DFT results

formula, space group, system, method, result, lab value
orthorhombic In2YN3, Immm, "+1.6% equibiaxial strain in (001), other strain components zero", HSE06@PBE, calculated energy gap 0.9 eV, -
In5Sn, R32, -, TPSS, electronic DOS in a window of about ±0.2 eV centered on the Fermi energy 0.471 states/eV per atom, -
rhombohedral ZrCdAu6Se6, R3, -, DFT (PBEsol), volume per atom 24 A^3/atom, -
monoclinic TaTiSi4, C2/m, -, DFT (PBEsol), volume per atom 14 A^3/atom, -
m-zirconium oxide, -, uniaxial strain ε = +2% along [010], rigid-ion Morse (force field), total energy per atom referenced to zero strain 4.688 meV/atom; applied uniaxial stress (σ > 0 for tension) 6.582 GPa, -
W3Ti2, I4/mmm, -, DFT (PBEsol), volume per atom 16 A^3/atom, -
Ti3Ta3C4Si2, P3m1, -, PET-OMat-S (machine-learned potential), elastic constant C44 153.2 GPa, -
ScTlS2, P63/mmc, +5.4% shear strain between [0001] and [1-100], LAK, hole effective mass mh* harmonically averaged over directions 0.415 mₑ; total energy per atom referenced to zero strain 4.490 meV/atom; shear stress τ 1.100 GPa, -
aluminium arsenide, -, "(001) biaxial strain, ε = -0.5%", CHGNet 0.3.0 (machine-learned potential), volume per atom 23 A^3/atom, unstrained AlAs (F-43m): volume = 22.67 Å³/atom (diffraction)
Zr4Mo5Fe3, C2/m, +2% uniaxial strain along [010], DFT (PBE), a-axis lattice constant 9.116 Å; unit cell dimension b 5.322 Å; lattice constant c 8.918 Å; D_calc 8.249 g/cc; mean NN distance 2.727 Å; minimum first-shell distance around Fe 2.551 Å, -
chalcopyrite beryllium silicon nitride, -, uniaxial strain ε = +0.8% along [001], DFT (PBEsol), volume per atom 8 A^3/atom, unstrained BeSiN2 (Pna21): volume = 8.36 Å³/atom (diffraction)
trigonal ZrHfSO, P3m1, -, SevenNet-0 (machine-learned potential), formation energy per atom -1.7 eV per atom, -